Formula; Symmetry; Case; Method; Volume [Å3/atom]; measured
NaOsF₆; R-3, No. 148; -; r2SCAN+rVV10; 13.8; -
Ba2MgHgO4; P4/mmm; -; r2SCAN+rVV10; 18.0; -
Cs2NiIrO6; P-3m1; -; DFT (r2SCAN); 17.6; -
YOsI; P-3m1, No. 164; -; r2SCAN+rVV10; 29.0; -
CaCdP8; P1; -; DFT (r2SCAN); 22.0; -
yttrium nickelate (YNiO₃); Pm-3m, No. 221; -; PBE+U; 10.8; -
rubidium tetrafluoroberyllate (Rb₂BeF₄); Fddd, No. 70; -; DFT (r2SCAN); 18.2; Rb2BeF4 (Pnma): volume = 16.21 Å³/atom (diffraction)
BaCdAu₂(CN)₆; C2/m, No. 12; -; DFT (r2SCAN); 20.8; -
CdAs2P2; P21/c; -; DFT (r2SCAN); 22.6; -
LaMn₂Al₂B; P4/mmm, No. 123; non-spin-polarized; DFT (PBE); 15.7; -
Y₃Cu₂Ge₂O₄; I4/mmm, No. 139; -; r2SCAN+rVV10; 15.2; -
Ti₃Re₃Si₂B; P3, No. 143; -; DFT (r2SCAN); 13.5; -
BaTe2O6; Cmcm; -; DFT (PBE); 15.4; -
Li₇Co₂O₇; P-31m, No. 162; -; DFT (r2SCAN); 9.0; -
Bi₂Be₂O₅; C2, No. 5; -; DFT (r2SCAN); 12.7; -
Sc₃Mn₂Ge₃; Cmcm, No. 63; -; DFT (PBE); 17.6; -
Li6O2(O2); P-3m1; -; r2SCANh; 8.3; -
EuAu₂; P6/mmm, No. 191; -; DFT (PBE); 24.4; -
Na2CoFeO4; P2/m; -; DFT (r2SCAN); 9.9; -
ordered KI₀.₈Br₀.₂; R-3m, No. 166; -; r2SCAN+rVV10; 41.3; -
CaAu₂Be₂; I4/mmm, No. 139; -; DFT (r2SCAN); 16.9; -
Li₅CdGeBi; R3m, No. 160; -; DFT (PBE); 18.1; -
EuGaAl; P6₃/mmc, No. 194; -; DFT (r2SCAN); 24.2; -
Rb2LiBiBr6; Fm-3m; -; r2SCAN+rVV10; 33.1; -
NbBeSi; P4/nmm; -; DFT (PBE); 13.2; -
BaO·2H₂O; P4mm, No. 99; -; r2SCAN+rVV10; 9.1; -
NpB2; P6/mmm; -; DFT (PBE); 10.9; volume = 11.49 Å³/atom (diffraction)
AcTaO₄; Cmc2₁, No. 36; -; r2SCANh; 14.2; -
NaCrF₃; C2/c, No. 15; -; r2SCAN+rVV10; 12.8; -
ZrHgSnTe; P4/nmm, No. 129; -; DFT (r2SCAN); 25.9; -
lanthanum diantimonide (LaSb₂); Cmce, No. 64; -; DFT (PBE); 31.1; -
Be2WMoO8; P3221; -; r2SCAN+U; 14.3; -